Simulation summary

GST124, neutral tellurium monovacancy (next to 3 Ge) in a sheet, 28-site supercell
functional: BLYP
remark: doubtful
work function: 3.79 eV

Sc3InGa2N6 in P2/m
functional: PBE
remark: doubtful: it includes the strain energy of another functional's geometry
energy of mixing from ScInN2 and ScGaN2 in the P2/m structure: 23.79 meV/atom

La5Sn3 in P63/mcm, Ga substituting for Sn, 16.7% Ga
functional: r2SCAN
lattice constant a: 9.437 Å
lattice constant c: 7.124 Å
mean distance from the doped site to its 11 nearest neighbours: 3.530 Å
change in volume per atom: -1.137 %

Mg₆SiGe₂ in Immm, no. 71
functional: HSE06
computed band gap: 0.58 eV

Mn2V2O7 in C2/m, (010) surface, 12.8 Å film
functional: LDA
work function: 4.96 eV

MoWSe₄ in Pmmn, no. 59, two-dimensional (2D) nanosheet, 2 ML
functional: HSE06
computed smallest direct gap: 1.842 eV
expt.: bulk MoWSe4 (alloy, P63/mmc): smallest direct gap = 1.56 eV (optical absorption at room temperature)

delafossite silver gallium oxide in R3̄m, no. 166, nitrogen dopant on an oxygen site, site fraction 1/14
functional: PBEsol
substitution energy: 4.12 eV

wurtzite cadmium telluride in P6₃mc, no. 186, neutral hydrogen at an interstitial site, 36-atom cell, Te-rich growth conditions
functional: PBE+D3
remark: doubtful
formation energy: 1.84 eV

RhRu₂ (001) surface in Cmcm, no. 63, 10.7 Å thin film
functional: r2SCAN
density of states within about 0.2 eV of the Fermi level: 1.289 states/eV per atom

GeSb₂Se₂Te₂ in R3m, no. 160, two-dimensional (2D) nanosheet, 1 monolayer
functional: r2SCAN+rVV10
cleavage energy: 0.33 J/m2

Ta₂NbTi₂C₅ in R3m, no. 160, hafnium dopant on a tantalum site (site 2 of 2), 16.7% Hf substitution
functional: PBE
density of states within about 0.4 eV of the Fermi level: 0.294 states/eV per atom

BiSbTe₃ in P2₁/m, no. 11
functional: PBE+D3(BJ)
formation energy: -0.17 eV/atom